Compound, Symmetry, System, Theory, Remark, Result, experiment
Al2PAs, No. 156, at 1.5 gigapascals, DFT-PBE, -, calculated minimum direct band gap 1.820 eV, -
Cu2GaAlO4, P-3m1, -, SevenNet-l3i5+D3(BJ) (machine-learned potential), -, single-crystal elastic constant C44 29.78 GPa, -
coesite (silicon(IV) oxide), -, -, MACE-MPA-0 (machine-learned potential), -, average volume per atom 11.9 A^3/atom, volume 12.71 Å³/atom (diffraction)
Al3PAs2, No. 156, -, DFT-PBE, -, static dielectric constant ε0 11.2, -
Sn3SiGe4, Cm, -1% biaxial strain in the (001) plane, PBE0, "doubtful: the k-mesh, or the interpolation on it, may be too coarse", calculated minimum direct band gap 0.506 eV, -
TiHfSr2O6, No. 38, -, DFT (r2SCAN), doubtful, me* 2.85 m_0, -
MgGeNP, P3m1, -1% uniaxial strain along [11-20], optB88-vdW, -, reciprocal of the direction-averaged inverse hole effective mass 0.330 m_0, -
K3SbBi2O9, P4/mmm, -, PET-OMat-S (machine-learned potential), -, G_Hill 72.18 GPa; VRH Young's modulus 168.0 GPa; single-crystal elastic constant C11 234.6 GPa; single-crystal elastic constant C12 20.16 GPa; single-crystal elastic constant C13 8.65 GPa; single-crystal elastic constant C33 208.1 GPa, -
GdFeNi3B, P6/mmm, -, PBE+U, -, average volume per atom 12.8 A^3/atom, -
zinc blende gallium monophosphide, No. 216, -, DFT (LDA), -, G_Hill 56.40 GPa; VRH Young's modulus 139.9 GPa; single-crystal elastic constant C11 142.8 GPa; single-crystal elastic constant C12 63.49 GPa; single-crystal elastic constant C44 71.38 GPa, "shear modulus 56.5 GPa, Young's modulus 142 GPa, C11 141.2 GPa (single crystal, 300 K), C12 62 GPa (cubic), C44 70.47 GPa (single crystal, 300 K)"
Zr2NbN3, Immm, -, DFT-PBE, -, average volume per atom 11.7 A^3/atom, -
NiCu, P4/nmm, -, DFT-PBEsol, doubtful: it includes the strain energy of another functional's geometry, formation energy from the elements 0.03 eV per atom, -
nickelous oxide (NiO), -, "2D sheet, in the SnO lattice", DFT-PBEsol, -, ⟨dNN⟩ 1.905 Å; separation of the outermost nuclei along the surface normal 0.469 Å; mean Ni-site bond distance (CN = 4) 1.905 Å, -
Pb3SnTi2O9, Cmm2, -, PBE+U, -, reciprocal of the direction-averaged inverse hole effective mass 0.616 m_0, -
GaLi3, No. 225, -, rev-vdW-DF2, -, density of states N(E) averaged over approximately EF ± 0.2 eV 0.401 states/eV per atom; average Fermi velocity 8.051 10⁵ m/s, -
Sb4Se3SI4, No. 6, -1% [100] uniaxial strain, DFT (LDA), -, calculated band gap 1.18 eV, -